DFT results

* GaMnInF₆ (P312, trigonal), biaxially strained by -1.5% in the (0001) plane: PBEsol0 largest single-site spin moment (m_max) 4.434 μ_B, strain-induced change in total energy 2.245 meV atom⁻¹, mean biaxial stress (tension positive) -1.454 GPa
* ordered PtSi₁.₂₅Ge₀.₇₅ (P4̄3m, cubic): SevenNet-l3i5 (machine-learned potential) ΔEf -0.41 eV per atom
* Cu₃ZnO₄ (Pmm2, orthorhombic): r2SCAN+rVV10 cell volume per atom 10.5 Å³ per atom
* IrCo₅Sc₂B₄ (Cmmm, orthorhombic): HSE06 (remark: doubtful: the cell and its end members may not have kept one structure) mixing enthalpy with respect to P6/mmm ScIr₃B₂ and P6/mmm ScCo₃B₂ -1.719 meV atom⁻¹
* Ru₃Ir (Pmmm, orthorhombic): AM05 cell volume per atom 13.4 Å³ per atom
* Al₃NbTi₂ (Cmmm, orthorhombic): PBEsol average DOS within approximately ±0.2 eV of the Fermi level 0.691 states/eV per atom, modulus of rigidity (Hill average) 71.72 GPa, Hill Young's modulus EH 182.2 GPa, ħω_p (directional average) 4.694 eV, ρ0λ averaged over transport directions 10.69 10⁻¹⁶ Ω m², polycrystalline Poisson's ratio ν (Hill average) 0.270
* PbZr₂Ca₂GeO₁₀ (P1, triclinic): SevenNet-l3i5 (machine-learned potential) (remark: doubtful: the cell and its end members may not have kept one structure) mixing enthalpy with respect to P1̄ CaZrGeO₅ and P1̄ CaZrPbO₅ 21.74 meV atom⁻¹
* InCuNi₂ (P4/mmm, tetragonal): r2SCAN (remark: without LO-TO splitting) maximum zone-center phonon frequency (no LO-TO splitting) 249 cm^-1
* B1 barium telluride, biaxially strained by +3% in the (110) plane: PBEsol cell volume per atom 43.5 Å³ per atom [observed: unstrained BaTe (Fm-3m): volume = 42.62 Å³/atom (diffraction)]
* GaInScY (F4̄3m, cubic): SOGGA theoretical energy gap 0.00 eV
* hexagonal CsVCl3 (P63/mmc): PBEsol (remark: not the ground state) minimum optical phonon frequency ω_min at the Γ point (imaginary modes negative) 43.71 cm^-1
* ordered In₀.₂Al₀.₈Sb (Imm2, orthorhombic): PET-OMAD-S (machine-learned potential) θD from elastic constants 255.8 K
* NaO (sodium peroxide) (Cmce, orthorhombic): r2SCAN εs 5.0
* AlB₂N₃ (Cm, monoclinic), uniaxial strain ε = -1% along [100]: r2SCAN+rVV10 strain-induced change in total energy 0.811 meV atom⁻¹, σ_uniaxial (tensile > 0) -2.597 GPa
* B2 cobalt monosilicide, biaxially strained by -1.5% in the (001) plane: rSCAN magnetic moment per atom 0.42 Bohr magnetons per atom
* WFe3Si2 (P4/mmm), +0.75% uniaxial strain along [100]: PBEsol minimum optical phonon frequency ω_min at the Γ point (imaginary modes negative) 125.9 cm^-1